Simulation summary

* rhombohedral CsBrF₆ (cesium hexafluorobromate) in R3̄m: optB88-vdW average volume per atom 17.7 A^3/atom; vs experiment: CsBrF6 (R-3): volume = 17.48 Å³/atom (diffraction)
* Zr2Au4Zn3 in C2/m: PET-MAD-S 1.6 (machine-learned potential) ΔEf -0.41 eV/atom
* triclinic C₁₈H₄F₄N₄S₄ in P1̄: r2SCAN+D4 ΔEf -0.17 eV/atom
* Mn2FePt9 in P-3m1: PET-OMat-S (machine-learned potential) (remark: without LO-TO splitting) ω_max(Γ) 199 1/cm
* monoclinic LiAlSe₂ (lithium aluminum selenide) in Cm: GGA-PBEsol average volume per atom 22.8 A^3/atom
* hexagonal Hf₂TeSe in P6̄m2: GGA-PBEsol density of electronic states g(E) within roughly 0.2 eV on either side of the Fermi level 0.306 states/eV per atom, average band velocity magnitude at EF 4.333 10⁵ m/s
* Hf₂TlC MAX phase, uniaxial strain ∥ [0001]: +3%: HSE calculated bandgap 0.00 eV
* tetragonal Ag₆GeSO₈ in I4₁/amd, +1% equibiaxial strain in (001): GGA-PBEsol elastic strain energy 0.578 meV/atom, average in-plane normal stress (+ tensile, − compressive) 0.837 GPa
* tetragonal Hf₈FeCoZn₂ in I4/mmm: PET-OMat-S (machine-learned potential) compression modulus 115 GPa
* rhombohedral Ca₂NCl (calcium nitride chloride) in R3̄m: r²SCAN lowest zone-center optical phonon frequency (negative if imaginary) 134.3 1/cm
* Zr3TiSe8 in Cmmm, +3% uniaxial strain along [010]: GGA-PBEsol elastic strain energy 8.875 meV/atom, uniaxial stress σ (positive in tension) 3.783 GPa
* tetragonal ScNi₂Si₃ in I4/mmm, uniaxial [100] strain of +3%, laterally clamped: GGA-PBEsol density of electronic states g(E) within roughly 0.4 eV on either side of the Fermi level 0.494 states/eV per atom, elastic strain energy 8.968 meV/atom, uniaxial stress σ (positive in tension) 6.861 GPa
* orthorhombic CdBe₄S₃Te₂ in Imm2: r²SCAN compression modulus 72 GPa
* orthorhombic Rb₂Li₂ZrS₄ in C222: PET-MAD-S 1.6+D3(BJ) (machine-learned potential) ΔEf -1.68 eV/atom
* Ni2Pd4Co3In3 in P3m1: PET-OMat-S (machine-learned potential) average volume per atom 14.9 A^3/atom
* tetragonal LaRhTl₄Si₂ in P4/mmm: PET-MAD-S 1.6 (machine-learned potential) (remark: doubtful: it relaxed to a cell whose proportions differ from the given one's by over 8%) average volume per atom 23.9 A^3/atom
* cubic MgSn₃N in Pm3̄m: r²SCAN average volume per atom 21.8 A^3/atom
* rhombohedral Hg₂Zn₃Se₅ in R3m: GGA-PBEsol ΔEf -0.45 eV/atom
* CdZnSSe in P2/m: GGA-PBEsol density of electronic states g(E) within roughly 0.2 eV on either side of the Fermi level 0.278 states/eV per atom
* tetragonal ScCr₄C₄ in I4/m, under 4 GPa: SevenNet-0 (machine-learned potential) average volume per atom 9.9 A^3/atom
* CaIn2GeO6 in R-3: r²SCAN (remark: doubtful) hole effective mass mh* harmonically averaged over directions 2.922 m0
* tetragonal Cs₂ScI₅ in P4/mmm, uniaxial strain ∥ [001]: +0.75%: DSH calculated bandgap 4.65 eV
* cubic BaMg₂La in Fm3̄m, lattice parameters set to CaMg₂La values: GGA-PBEsol density of electronic states g(E) within roughly 0.2 eV on either side of the Fermi level 1.053 states/eV per atom, average band velocity magnitude at EF 3.590 10⁵ m/s
* cubic ZnNi₃S₄ in P4̄3m: PET-OMat-S (machine-learned potential) ΔEf -0.24 eV/atom